DFT results

compound & symmetry & theory & result & observed \\
\hline
MoNiSi & No. 63 & r²SCAN & width of the hyperbolic energy window 0.00 eV; chroma √(a*² + b*²) 4; L* colour parameter 80; a* (+ red, − green) 2; CIE b* 4; smallest principal value of ħω_p 2.83 eV & - \\
samarium oxide bromide & No. 129 & r2SCAN+rVV10 & E_form -3.25 eV atom⁻¹ & formation enthalpy -941.3 kJ/mol (with estimated heat capacities, at 298 K, by Knudsen effusion) \\
NaClO2 & C2/c & r²SCAN & mean atomic volume 14.7 Å3/atom & - \\
Lu4ReTe2 & No. 140 & GGA-PBEsol & mean atomic volume 26.3 Å3/atom & - \\
ZrSi2-type hafnium disilicide & - & PBEsol with the coupling to phonons & γ 1.85 mJ/(mol K²) & - \\
YCuSb2 & P4/nmm & r2SCAN+rVV10 & width of the hyperbolic energy window 0.00 eV; chroma √(a*² + b*²) 2; L* colour parameter 75; a* (+ red, − green) 2; CIE b* 0.00; smallest principal value of ħω_p 2.27 eV & - \\
ClHY & No. 129 & r2SCAN+rVV10 & photon-energy span of the optically clear window above the lowest-lying plasmon mode 0.00 eV; width of the hyperbolic energy window 0.36 eV; chroma √(a*² + b*²) 33; L* colour parameter 68; a* (+ red, − green) -7; CIE b* 32 & - \\
NiSeSi & No. 29 & r²SCAN & εs 31.0 & - \\
Ba2IN & No. 164 & r2SCAN+rVV10 & decomposition energy ΔEd (compound minus competing phases) -29 meV/atom & - \\
antimony chloride oxide & No. 12 & a fit to the RPA's screening (on r2SCAN's bands) & screening wavenumber 1.27 Å⁻¹ & - \\
BiLiMn & No. 129 & r2SCAN+rVV10 & net magnetic moment μ 0.00 μB per atom & - \\
Th2N2Te & I4/mmm & a calculation of effective masses (r2SCAN on HSE06's structure, without spin-orbit coupling) & lowest hole effective mass in any crystal direction 0.40 m0; highest hole effective mass in any crystal direction 1.03 m0; energy separation between the highest and second-highest valence bands at the VBM k-point 0.00 eV; smallest splitting between the lowest and next conduction bands near the conduction band minimum 0.48 eV; minimum energy spacing between the highest and second-highest valence bands near the band edge 0.00 eV; direction-averaged effective mass of electrons or holes, whichever is heavier (r2SCAN) 0.80 m0 & - \\
Li2HfI6 & P-31m & DD-r2SCANH with spin-orbit coupling & DD-r²SCANH direct–fundamental gap difference Eg,dir − Eg 0.17 eV & - \\
Ge5Si & No. 44 & HSE06 & theoretical smallest direct gap 1.27 eV; crystallographic density Dx 4.84 g cm⁻³; decomposition energy ΔEd (compound minus competing phases) 6 meV/atom & - \\
Po6SrTe2 & No. 129 & r²SCAN & smallest principal value of ħω_p 0.10 eV; α_sol (flat surface) 11 %; plasmonic quality factor −ε1/ε2 at 350 nm 2.70; reflectivity at 350 nm 75 %; visible light transmission (VLT) at 10 nm film thickness 40 %; 350 nm reflectivity contrast between light polarizations 4 points & - \\
AgBr4 & No. 166 & r²SCAN & smallest principal value of ħω_p 1.98 eV; α_sol (flat surface) 70 %; plasmonic quality factor −ε1/ε2 at 633 nm 0.00; reflectivity at 633 nm 16 %; visible light transmission (VLT) at 10 nm film thickness 48 % & - \\